Computed values

| Compound | Space group | Case | Method | Remark | Result | lab value |
|---|---|---|---|---|---|---|
| ordered Sn0.25Ge0.25Si0.5O2 | Cmm2, no. 35 | - | DFT (LDA) | - | electron effective mass 0.28 electron masses | - |
| FePt | P-6m2 | at 8 GPa | DFT (LDA) | - | volume 12.7 Å³ per atom | FePt (P4/mmm) at ambient pressure: volume 13.80 Å³/atom (diffraction) |
| GaAlBi2 | P3m1 | -2.4% uniaxial strain along [0001], other dimensions held | rSCAN | doubtful: the k-mesh, or the interpolation on it, may be too coarse | density of states within about 0.2 eV of the Fermi level 0.025 states/eV per atom | - |
| MoPbO5 | Amm2, no. 38 | in the unit cell of SnMoO5 | DFT (PBE) | doubtful | density of states within about 0.2 eV of the Fermi level 0.062 states/eV per atom | - |